{"compound": "Si3CO8", "space_group": "C2", "method": "r²SCAN", "electron effective mass [m_e]": 0.52}
{"compound": "Y3Sc2InN6", "space_group": "P3m1", "method": "PW91", "hole mass (harmonic mean over directions) [m_e]": 0.437}
{"compound": "monoclinic TaSbO5", "space_group": "P2/m", "system": "-1.2% biaxial strain in the (001) plane", "method": "GGA-PBEsol", "longest distance from Sb to its first shell of neighbours [Å]": 2.037, "strain normal to the (001) plane [%]": 0.692}
{"compound": "rhombohedral Sn3ZrS8", "space_group": "R-3m", "system": "+0.8% uniaxial strain along [0001]", "method": "GGA-PBE", "electron effective mass [m_e]": 0.48}
{"compound": "cubic WO3 (tungsten trioxide)", "space_group": "Pm-3m", "system": "+1% uniaxial strain along [001]", "method": "rev-vdW-DF2", "remark": "without LO-TO splitting", "highest zone-center phonon [cm-1]": 581}
{"compound": "orthorhombic NbCoO4", "space_group": "Cmmm", "system": "at 5 GPa", "method": "MS2", "density of states within about 0.2 eV of the Fermi level [states/eV per atom]": 0.092}
{"compound": "wurtzite CdS", "space_group": "P63mc", "method": "GGA-PBE", "remark": "without LO-TO splitting", "highest zone-center phonon [cm-1]": 281, "measured": "CdS (F-43m): highest zone-centre phonon 246 cm⁻¹ (film, 4.1 nm, 100 K, in situ resonant Raman)"}
{"compound": "rhombohedral NiCO3 (nickel carbonate)", "space_group": "R-3c", "method": "r²SCAN", "largest spin moment on one atom [μB]": 1.681, "measured": "ordered moment 1.9 μB (for Ni, at 4.5 K, by neutron diffraction, on a powder)"}
{"compound": "orthorhombic HgMgSeTe", "space_group": "Pmm2", "method": "PET-OMat-S (machine-learned potential)", "remark": "without LO-TO splitting", "highest zone-center phonon [cm-1]": 258}
{"compound": "tetragonal Fe2ZnSr3O6", "space_group": "P4/mmm", "method": "PET-OMat-S (machine-learned potential)", "bulk modulus [GPa]": 92}
{"compound": "tetragonal Pd4Se", "space_group": "P-42_1c", "system": "+1% uniaxial strain along [001]", "method": "SevenNet-0 (machine-learned potential)", "volume [Å³/atom]": 16.3}
{"compound": "tetragonal CuSnO2", "space_group": "P4/nmm", "method": "DFT-LDA", "formation energy [eV/atom]": -0.97}
{"compound": "MoS2 (molybdenum disulfide)", "system": "freestanding sheet, +1.6% uniaxial strain in its plane, at right angles to a shortest lattice vector, other dimensions held", "method": "GGA-PBE", "electron affinity [eV]": 4.43}
{"compound": "hexagonal CSi5", "space_group": "P-6m2", "system": "+1% biaxial strain in the (0001) plane, other dimensions held", "method": "Tersoff (force field)", "energy relative to the unstrained cell [meV/atom]": 2.673, "mean in-plane stress, positive in tension [GPa]": 2.573}
{"compound": "tetragonal hafnium oxide", "system": "at 12 GPa", "method": "r²SCAN", "lowest optical phonon at the zone centre (negative if imaginary) [cm⁻¹]": 119.5}
{"compound": "tetragonal Nb2ZnSe6", "space_group": "P4_2/mnm", "system": "at 6 GPa", "method": "GGA-PBE", "density of states within about 0.4 eV of the Fermi level [states/eV per atom]": 0.471}
{"compound": "rhombohedral AlGaIn2O6", "space_group": "R3", "system": "at 6 GPa", "method": "RPBE", "hole mass (harmonic mean over directions) [m_e]": 1.999}
{"compound": "trigonal Co2RhRu", "space_group": "P3m1", "method": "SevenNet-l3i5 (machine-learned potential)", "remark": "without LO-TO splitting", "highest zone-center phonon [cm-1]": 293}
{"compound": "monoclinic NbTa3C4", "space_group": "C2/m", "system": "-0.5% uniaxial strain along [001]", "method": "GGA-PBE", "volume [Å³/atom]": 11.2}
{"compound": "tetragonal AlFe2Mn", "space_group": "I4/mmm", "system": "+0.75% biaxial strain in the (100) plane", "method": "GGA-PBEsol", "volume [Å³/atom]": 11.1}
{"compound": "Hf3Se5S", "system": "freestanding sheet, +2.4% biaxial strain in its plane", "method": "GGA-PBE", "hole mass (harmonic mean over directions) [m_e]": 0.207, "energy relative to the unstrained cell [meV/atom]": 10.32, "mean in-plane stress, positive in tension [N/m]": 1.827}
{"compound": "rhombohedral ZnCdS2", "space_group": "R3m", "method": "HSE06@PBE", "calculated band gap [eV]": 2.30}
{"compound": "Be2Mo", "space_group": "Fd-3m", "system": "at 9 GPa", "method": "LAK", "calculated band gap [eV]": 0.00}
{"compound": "In3Ag5O4", "space_group": "C2/m", "method": "GGA-PBEsol", "volume [Å³/atom]": 18.5}
{"compound": "orthorhombic AlGaZnO4", "space_group": "Imma", "method": "GLLB-SC", "remark": "doubtful", "hole mass (harmonic mean over directions) [m_e]": 1.597}
{"compound": "orthorhombic BiLi3O4", "space_group": "Pmn2_1", "method": "BLYP", "hole mass (harmonic mean over directions) [m_e]": 1.134}
{"compound": "BaLaCo2O6", "space_group": "P4/mmm", "system": "spins ferromagnetic", "method": "r²SCAN", "remark": "doubtful", "magnetic moment [μB/atom]": 0.46, "measured": "Ba0.5La0.5CoO3 (P4/mmm): saturation moment per atom 0.4 μB (5 K, SQUID magnetometry)"}
{"compound": "rocksalt lead telluride", "space_group": "Fm-3m", "system": "at 1 GPa", "method": "GGA-PBEsol", "lattice constant a [Å]": 6.397, "density [g/cm³]": 8.495, "mean distance to the nearest neighbour [Å]": 3.198, "shortest distance from Pb to its first shell of neighbours [Å]": 3.198, "longest distance from Pb to its first shell of neighbours [Å]": 3.198, "change in volume [%]": -2.121, "measured": "PbTe (altaite, Fm-3m) at ambient pressure: density 8.16 g/cm³ (293 K); PbTe (rock salt, Fm-3m) at ambient pressure: a = 6.462 Å (300 K, synchrotron powder XRD)"}
{"compound": "In2SbAs", "space_group": "P-4m2", "method": "GGA-PBEsol", "volume [Å³/atom]": 31.3}
{"compound": "NiC6", "space_group": "P6/mmm", "method": "GFN1-xTB (tight binding)", "calculated band gap [eV]": 0.00}
{"compound": "orthorhombic Pd3Fe2Mn", "space_group": "Pmmm", "method": "MACE-MPA-0 (machine-learned potential)", "lowest optical phonon at the zone centre (negative if imaginary) [cm⁻¹]": 83.19}
{"compound": "orthorhombic Fe4Sc3Ge2Si2", "space_group": "Immm", "method": "GGA-PBE", "magnetic moment [μB/atom]": 0.00}